Computed values

At the r2SCAN level, the (1-11) surface of PbY8In7O24 [P-1] shows a surface energy σ of 1.2 J m⁻².
At the HSE06 level, LiGaSi2O6 [C2/c] shows a calculated energy band gap of 6.5 eV.
According to r2SCAN, Be3B2N4 [P6_3mc] has an E_form of -1.1 eV/atom.
According to HSE06, EuZr6WO16 [P1] has a calculated energy band gap of 0.3 eV.
According to HSE06, CdSbP [C2] has a calculated minimum direct band gap of 1.36 eV and a calculated band gap with SOC of 0.74 eV.
According to r2SCAN, LiHf2ZrRu2Ir3Al2Si [P3m1] has a bulk modulus of 206 GPa.
According to an estimate of Ce³⁺'s light (PBEsol ΔSCF and a learned potential's force constants), Rb3GdSc2O6 [P6_3/mcm] has an estimated Stokes shift for trivalent cerium of 0.23 eV and an est. emission FWHM per band (Ce³⁺ doublet, 300 K) of 213 meV.
According to r2SCAN, Ba8Ca3HgSe4O24 [Pm-3m] has a bulk modulus of 124 GPa.
According to r2SCAN, HfSn2 (11-21) [P6_222] has a surface energy σ of 1.1 J m⁻².
According to HSE06, CaBePF [P4/nmm] has a calculated minimum direct band gap of 2.03 eV, a ρ_calc of 2.81 g/cm^3 and an energy relative to competing phases of 2 meV/atom.
According to r2SCAN, Na3SF [Im-3] has a ρ_calc of 2.37 g/cm^3, an energy relative to competing phases of 43 meV/atom and a cohesive energy per atom of 3.32 eV/atom.
At the r2SCAN level, Gd4Cr4SiO20 [I4_1/a] shows a bulk modulus of 107 GPa.
At the r2SCAN+rVV10 level, alpha-Ag3VO4 shows a conduction-band density of states effective mass of 2.64 m_e, a density of states effective mass of holes mdh of 2.44 m_e, a minimum energy separation to the next conduction band for states near the CBM of 0.72 eV, a m*e along the lightest axis of 0.91 m_e, a m*e along the heaviest axis of 3.63 m_e and an energy of the lowest opposite-spin conduction state above the conduction band minimum of 0.00 eV.
At the r2SCAN level, La2Th3O [C2/m] shows a G of 29 GPa and a Young's modulus E of 73 GPa.
At the r2SCAN level, Ba2Ta7O8NS [P4/nmm] shows an E_form of -2.3 eV/atom.
At the DD-r2SCANH level, Be3(PO4)2 [R3] shows a calculated energy band gap of 10.5 eV.
According to r2SCAN+U, Rb2Ni2(SO4)3 langbeinite has a volume of 13 A^3/atom.
At the r2SCAN level, the He_{i} defect in 2H-NaTaS2 shows a single-atom helium binding energy in the host of -1.03 eV, a ΔV_rel(He_i) of 7.0 Å³ and a He-induced change in net cell magnetic moment (one atom added) of 0.00 μ_B.
According to r2SCAN, KSrPO4 (111) [Pnma] has a surface energy σ of 0.7 J m⁻².
At the r2SCAN+U level, Ni3As4O8 [P-421c] shows a ρ_calc of 5.38 g/cm^3 and an energy relative to competing phases of 126 meV/atom.
According to r2SCAN, PaNi5 [P6/mmm] has a G of 79 GPa and a Young's modulus E of 209 GPa.
At the r2SCAN level, double half-Heusler Ti2FeNiSb2 [I-42d] shows a magnetic moment of 0.0 Bohr magnetons per atom.
According to r2SCAN, a dilute As impurity in WGe2 [I4/mmm] has a solution energy of As on the Ge site of 0.29 eV, a heat of solution of arsenic on the germanium sublattice at the solubility limit of 0.45 eV and a ΔV per As-for-Ge substitution of 1.1 Å³.
According to r2SCAN, ZnGa5HfN7 (110) [Cm] (remark: may be polar) has a surface energy σ of 2.1 J m⁻².
At the PBEsol level, Zr3Ta8C7 (0001) [P-3m1] shows a surface energy σ of 3.1 J m⁻².
At the r2SCAN+rVV10 level, (AsH3)(H2S)7(As4S4)4 [P1] shows a calculated energy band gap of 2.2 eV.
At the PBEsol level, Pt4Si3As [P21] shows a ρ_calc of 12.49 g/cm^3, an energy relative to competing phases of 114 meV/atom and a DOS(EF) of 0.31 per eV per atom.
At the r2SCAN+rVV10 level, Cs3TeSe [P-6] shows a G of 6 GPa and a Young's modulus E of 16 GPa.
At the r2SCAN level, BaHfTi5O3N5 [I4/mmm] shows a ρ_calc of 6.47 g/cm^3, an energy relative to competing phases of 76 meV/atom, a cohesive energy per atom of 6.72 eV/atom and a DOS(EF) of 0.24 per eV per atom.
According to r2SCAN, Tm3Ru [Pnma] has a ρ_calc of 10.16 g/cm^3, an energy relative to competing phases of -17 meV/atom and a DOS(EF) of 0.54 per eV per atom.
At the r2SCAN level, Fe3Al3Si2 (010) [P1] shows a surface energy σ of 1.8 J m⁻².
According to r2SCAN, harmonic, Sr2MgRuSi2 [P4/nmm] has a lowest zone-centre optical mode frequency calculated with r2SCAN (negative if imaginary) of 49 cm^-1, a largest vibrational wavenumber at the Brillouin-zone centre (r2SCAN, LO shift omitted) of 333 cm^-1, a DFT (r2SCAN) frequency of the lowest-lying period-doubling lattice mode (imaginary taken as negative) of 27 cm^-1, a r2SCAN most negative phonon frequency (0 if no imaginary modes) of 0 cm^-1, an upper limit of the r2SCAN phonon spectrum of 372 cm^-1 and a first moment of the normalized r2SCAN phonon density of states of 191 cm^-1.